First-principles data

perovskite samarium scandium oxide
functional: optB88-vdW
rigidity modulus μ of the isotropic aggregate: 85.6 GPa
polycrystalline elastic modulus E: 220 GPa
ν_iso: 0.285
elastic tensor component C11: 299 GPa
elastic tensor component C12: 116 GPa
elastic tensor component C13: 127 GPa

zincblende mercury(II) selenide in F-43m, No. 216
functional: DFT (r2SCAN)
rigidity modulus μ of the isotropic aggregate: 13.6 GPa
polycrystalline elastic modulus E: 37.5 GPa
ν_iso: 0.375
elastic tensor component C11: 59.4 GPa
elastic tensor component C12: 45.3 GPa
elastic tensor component C13: 45.3 GPa
experiment: shear modulus 14.8 GPa (isotropic average of measured elastic constants), Poisson's ratio 0.361 (isotropic average of measured elastic constants), C11 61 GPa (cubic), C12 43.1 GPa (single crystal, 298 K)

Cr3Si in Pm-3n
functional: revPBE+D3
rigidity modulus μ of the isotropic aggregate: 177 GPa
polycrystalline elastic modulus E: 436 GPa
ν_iso: 0.232
elastic tensor component C11: 544 GPa
elastic tensor component C12: 135 GPa
elastic tensor component C13: 135 GPa
experiment: shear modulus 137 GPa, Young's modulus 342 GPa (single crystal, Voigt-Reuss mean of ultrasonic elastic constants), Poisson's ratio 0.286, C11 416 GPa, C12 98.7 GPa

rocksalt lithium chloride
functional: vdW-DF-cx
rigidity modulus μ of the isotropic aggregate: 24.3 GPa
polycrystalline elastic modulus E: 59.1 GPa
ν_iso: 0.215
elastic tensor component C11: 64.7 GPa
elastic tensor component C12: 19.4 GPa
elastic tensor component C13: 19.4 GPa
experiment: shear modulus 19.26 GPa (rock salt, 295 K, Hill average of single-crystal constants, ultrasonic pulse), Young's modulus 47.97 GPa (NaCl structure, polycrystal, 298 K, Voigt-Reuss-Hill average of single-crystal constants, from single-crystal elastic constants), Poisson's ratio 0.248 (NaCl structure, polycrystal, 298 K, Voigt-Reuss-Hill average of single-crystal constants, from single-crystal elastic constants), C11 49.4 GPa (rock-salt, single crystal, 298 K), C12 22.8 GPa (single crystal, 300 K)

thallium arsenic selenide (Tl3AsSe3) in R3m, No. 160
functional: revPBE+D3
rigidity modulus μ of the isotropic aggregate: 9.54 GPa
polycrystalline elastic modulus E: 25.2 GPa
ν_iso: 0.322
elastic tensor component C11: 37.0 GPa
elastic tensor component C12: 13.9 GPa
elastic tensor component C13: 18.9 GPa
experiment: C11 33.9 GPa (acoustic velocity)

hafnium nickel stannide half-Heusler
functional: DFT (r2SCAN)
rigidity modulus μ of the isotropic aggregate: 86.5 GPa
polycrystalline elastic modulus E: 215 GPa
ν_iso: 0.242
elastic tensor component C11: 265 GPa
elastic tensor component C12: 75.1 GPa
elastic tensor component C13: 75.1 GPa
experiment: shear modulus 65.9 GPa (half-Heusler, isotropic polycrystal, printed as c44, RUS), Young's modulus 161.1 GPa (half-Heusler, polycrystal, hot-pressed, RUS), Poisson's ratio 0.223 (half-Heusler, polycrystal, RUS)

BiPdEr in F-43m, No. 216
functional: vdW-DF2
rigidity modulus μ of the isotropic aggregate: 26.4 GPa
polycrystalline elastic modulus E: 70.0 GPa
ν_iso: 0.324
elastic tensor component C11: 96.8 GPa
elastic tensor component C12: 51.2 GPa
elastic tensor component C13: 51.2 GPa
experiment: Young's modulus 110 GPa (half-Heusler, polycrystal, PEM)

FeAl2O4 in Fd-3m
functional: HSEsol
rigidity modulus μ of the isotropic aggregate: 87.3 GPa
polycrystalline elastic modulus E: 231 GPa
ν_iso: 0.323
elastic tensor component C11: 285 GPa
elastic tensor component C12: 183 GPa
elastic tensor component C13: 183 GPa
experiment: shear modulus 83.95 GPa (spinel, 298 K, Hill average from single-crystal constants, ultrasonic pulse), Poisson's ratio 0.324 (spinel, 298 K, Hill average from single-crystal constants, ultrasonic pulse), C11 266 GPa (single crystal, MHz ultrasonics), C12 182.5 GPa (single crystal, MHz ultrasonics)

B2 AgMg
functional: BEEF-vdW
rigidity modulus μ of the isotropic aggregate: 26.2 GPa
polycrystalline elastic modulus E: 68.5 GPa
ν_iso: 0.305
elastic tensor component C11: 75.0 GPa
elastic tensor component C12: 50.5 GPa
elastic tensor component C13: 50.5 GPa
experiment: C11 83.8 GPa (single crystal, 300 K, ultrasonic pulse-echo), C12 56.35 GPa (beta', single crystal, 300 K)

fcc elemental rhodium
functional: SCAN
rigidity modulus μ of the isotropic aggregate: 171 GPa
polycrystalline elastic modulus E: 430 GPa
ν_iso: 0.256
elastic tensor component C11: 469 GPa
elastic tensor component C12: 206 GPa
elastic tensor component C13: 206 GPa
experiment: shear modulus 150 GPa (fcc), Young's modulus 378.54 GPa, Poisson's ratio 0.27, C11 413 GPa (fcc, 300 K), C12 194 GPa (single crystal)

sinoite (disilicon dinitride oxide)
functional: vdW-DF2
rigidity modulus μ of the isotropic aggregate: 95.4 GPa
polycrystalline elastic modulus E: 229 GPa
ν_iso: 0.201
elastic tensor component C11: 295 GPa
elastic tensor component C12: 75.8 GPa
elastic tensor component C13: 48.4 GPa
experiment: shear modulus 90.6 GPa (polycrystal, 100% dense, ultrasonic pulse-echo overlap and resonance), Young's modulus 220 GPa (ceramic, hot-pressed), Poisson's ratio 0.2 (ceramic, extrapolated to zero porosity, MgO additive, ultrasonic phase comparison)

NaCaB5O6(OH)6·5H2O in P-1, No. 2
functional: optB88-vdW
rigidity modulus μ of the isotropic aggregate: 19.6 GPa
polycrystalline elastic modulus E: 50.9 GPa
ν_iso: 0.298
elastic tensor component C11: 83.9 GPa
elastic tensor component C12: 20.7 GPa
elastic tensor component C13: 23.2 GPa

B1 yttrium monoantimonide
functional: SCAN
rigidity modulus μ of the isotropic aggregate: 39.2 GPa
polycrystalline elastic modulus E: 97.0 GPa
ν_iso: 0.236
elastic tensor component C11: 148 GPa
elastic tensor component C12: 17.6 GPa
elastic tensor component C13: 17.6 GPa

rocksalt stannous telluride
functional: r2SCAN0
rigidity modulus μ of the isotropic aggregate: 32.5 GPa
polycrystalline elastic modulus E: 79.1 GPa
ν_iso: 0.217
elastic tensor component C11: 133 GPa
elastic tensor component C12: 3.2 GPa
elastic tensor component C13: 3.2 GPa
experiment: shear modulus 20.8 GPa (isotropic average of measured elastic constants), Young's modulus 51.2 GPa (ultrasonic pulse echo), Poisson's ratio 0.267 (isotropic average of measured elastic constants), C11 109.3 GPa (298 K), C12 2.1 GPa (298 K)

1T-titanium(IV) selenide
functional: r2SCAN+D4
rigidity modulus μ of the isotropic aggregate: 23.3 GPa
polycrystalline elastic modulus E: 56.8 GPa
ν_iso: 0.220
elastic tensor component C11: 117 GPa
elastic tensor component C12: 26.1 GPa
elastic tensor component C13: 10.3 GPa
experiment: C11 120 GPa (trigonal, single crystal, inelastic neutron scattering), C12 42 GPa

Ta in Im-3m
functional: LAK
rigidity modulus μ of the isotropic aggregate: 65.5 GPa
polycrystalline elastic modulus E: 177 GPa
ν_iso: 0.348
elastic tensor component C11: 249 GPa
elastic tensor component C12: 166 GPa
elastic tensor component C13: 166 GPa
experiment: shear modulus 68.8 GPa (polycrystal, ultrasonic interferometry with X-ray diffraction to 12 GPa), Young's modulus 188 GPa (bcc), Poisson's ratio 0.35 (annealed), C11 267 GPa (single crystal, 300 K), C12 158.2 GPa (0 K, adiabatic)

BeTe in F-43m
functional: PBE0
rigidity modulus μ of the isotropic aggregate: 43.8 GPa
polycrystalline elastic modulus E: 106 GPa
ν_iso: 0.209
elastic tensor component C11: 104 GPa
elastic tensor component C12: 38.8 GPa
elastic tensor component C13: 38.8 GPa
experiment: BeTe (F-43m): C11 89 GPa (film, Raman frequencies of folded acoustic phonons)

B2 CoTi
functional: DFT (LDA)
rigidity modulus μ of the isotropic aggregate: 37.4 GPa
polycrystalline elastic modulus E: 106 GPa
ν_iso: 0.417
elastic tensor component C11: 237 GPa
elastic tensor component C12: 200 GPa
elastic tensor component C13: 200 GPa
experiment: shear modulus 54 GPa, Young's modulus 143 GPa, C11 203 GPa (rectangular parallelepiped resonance), C12 129 GPa (rectangular parallelepiped resonance)

LiSrAlF6 in P-31c
functional: HSEsol
rigidity modulus μ of the isotropic aggregate: 32.9 GPa
polycrystalline elastic modulus E: 84.7 GPa
ν_iso: 0.287
elastic tensor component C11: 106 GPa
elastic tensor component C12: 40.0 GPa
elastic tensor component C13: 49.1 GPa
experiment: Young's modulus 109 GPa (trigonal, 300 K)

sodium bromate (NaBrO3) in P213, No. 198
functional: DFT (LDA)
rigidity modulus μ of the isotropic aggregate: 22.9 GPa
polycrystalline elastic modulus E: 58.1 GPa
ν_iso: 0.266
elastic tensor component C11: 77.7 GPa
elastic tensor component C12: 23.2 GPa
elastic tensor component C13: 23.2 GPa
experiment: shear modulus 16.69 GPa (cubic, single crystal, 300 K, Hill average of single-crystal constants, adiabatic, ultrasonic pulse), Poisson's ratio 0.263 (cubic, single crystal, 300 K, Hill average of single-crystal constants, adiabatic, ultrasonic pulse), C11 54.78 GPa (single crystal), C12 19.1 GPa (cubic, single crystal, 298 K)

rutile FeF2 in P42/mnm
functional: BLYP
rigidity modulus μ of the isotropic aggregate: 31.6 GPa
polycrystalline elastic modulus E: 85.0 GPa
ν_iso: 0.344
elastic tensor component C11: 111 GPa
elastic tensor component C12: 80.3 GPa
elastic tensor component C13: 73.4 GPa
experiment: C11 126.5 GPa (1.5 K), C12 98.7 GPa (at 1.5 K), C13 88.81 GPa (298 K)

SmAlO3 in Pnma
functional: revPBE+D3
rigidity modulus μ of the isotropic aggregate: 116 GPa
polycrystalline elastic modulus E: 289 GPa
ν_iso: 0.240
elastic tensor component C11: 289 GPa
elastic tensor component C12: 100 GPa
elastic tensor component C13: 109 GPa
experiment: shear modulus 123 GPa (perovskite, isotropic aggregate)

Nb2CAs MAX phase in P63/mmc
functional: PBE+D3
rigidity modulus μ of the isotropic aggregate: 129 GPa
polycrystalline elastic modulus E: 325 GPa
ν_iso: 0.256
elastic tensor component C11: 351 GPa
elastic tensor component C12: 115 GPa
elastic tensor component C13: 180 GPa

C15 V2Hf
functional: DFT (PBEsol)
rigidity modulus μ of the isotropic aggregate: 3.24 GPa
polycrystalline elastic modulus E: 9.65 GPa
ν_iso: 0.490
elastic tensor component C11: 163 GPa
elastic tensor component C12: 152 GPa
elastic tensor component C13: 152 GPa
experiment: Poisson's ratio 0.37 (300 K, ultrasonic), C11 128 GPa (Laves C15, 200 K), C12 102 GPa (Laves C15, 200 K)